Computed values

| crystal | space group | case | method | remark | highest-frequency Γ mode without LO–TO splitting [cm^-1] | experimental value |
|---|---|---|---|---|---|---|
| Ni2MnTl | Fm-3m, #225 | - | DFT (PBE) | without LO-TO splitting | 197 | - |
| Sc3C2Cl | P-3m1, #164 | - | PET-OMAD-S (machine-learned potential) | without LO-TO splitting | 601 | - |
| phosphorus (P) | - | 2D slab, -0.8% uniaxial strain along the shortest lattice vector | DFT (PBEsol) | without LO-TO splitting | 470 | - |
| ScSi2TaO8 | I-4m2, #119 | - | DFT (PBE) | without LO-TO splitting | 1005 | - |
| ordered Sn0.5Ge0.5S | R-3m, #166 | - | DFT (PBE) | without LO-TO splitting | 226 | - |
| θ-tantalum nitride | - | biaxially strained by -1% in the (0001) plane | MACE-MPA-0 (machine-learned potential) | without LO-TO splitting | 467 | - |
| α-quartz silica | P3121, #152 | under an applied pressure of 10 GPa | DFT (PBE) | without LO-TO splitting | 1117 | SiO2 (P3221) at ambient pressure: highest zone-centre phonon = 1157 cm⁻¹ (1.5 K, infrared reflectivity fit) |
| YSc2GaN4 | I4/mmm, #139 | - | SevenNet-l3i5 (machine-learned potential) | without LO-TO splitting | 509 | - |
| bismuth telluride (Bi2Te3) | - | 2D slab, under an in-plane biaxial strain of +2.25% | DFT-LDA | without LO-TO splitting | 146 | - |
| B2 YRh | Pm-3m, #221 | under an applied pressure of 8 GPa | DFT-LDA | without LO-TO splitting | 166 | - |
| 4H-silicon carbide | - | initially P63mc, polymorph 1 | DFT (PBE) | without LO-TO splitting | 894 | SiC (3C (zinc blende), F-43m): highest zone-centre phonon = 797.5 cm⁻¹ (292 K, FTIR reflectance) |
| zinc silicon nitride (ZnSiN2) | P-6m2, #187 | - | PET-MAD-S 1.6 (machine-learned potential) | without LO-TO splitting | 733 | - |
| GaSBr | - | 2D slab, under an in-plane biaxial strain of +1% | DFT (PBEsol) | without LO-TO splitting | 330 | - |
| LiMg | P-6m2, #187 | biaxially strained by +1.5% in the (10-10) plane | CHGNet 0.3.0 (machine-learned potential) | without LO-TO splitting | 253 | - |
| 3R-MoS2 | R3m | - | MACE-MPA-0+D3(BJ) (machine-learned potential) | without LO-TO splitting | 488 | MoS2 (P63/mmc): highest zone-centre phonon = 470 cm⁻¹ (300 K, infrared reflectivity) |
| TiSiC2 | P63mc, #186 | - | PET-OMat-S+D3(BJ) (machine-learned potential) | without LO-TO splitting | 801 | - |
| hafnium germanate (HfGeO4) | C2/m, #12 | - | SevenNet-0 (machine-learned potential) | without LO-TO splitting | 894 | - |
| 2H-aluminum nitride | - | biaxially strained by +3% in the (0001) plane | r2SCAN meta-GGA | without LO-TO splitting | 719 | AlN (F-43m): highest zone-centre phonon = 646 cm⁻¹ (film, infrared spectroscopic ellipsometry) |
| BeNi | Pm-3m, #221 | biaxially strained by +0.8% in the (001) plane | PET-MAD-S 1.6 (machine-learned potential) | without LO-TO splitting | 490 | - |
| TiC | P63mc | - | DFT (PBE) | without LO-TO splitting | 834 | - |
| ordered Mg0.5Cd0.5S0.5Te0.5 | R3m, #160 | biaxially strained by -0.5% in the (11-20) plane | DFT (PBE) | without LO-TO splitting | 260 | - |
| Sc3InN4 | C2/m | at 3 GPa | DFT (PBE) | without LO-TO splitting | 607 | - |
| InGaSb2 | P3m1 | - | PET-MAD-S 1.6 (machine-learned potential) | without LO-TO splitting | 204 | - |
| Ca3Zn2O5 | R-3m, #166 | - | MACE-MPA-0 (machine-learned potential) | without LO-TO splitting | 528 | - |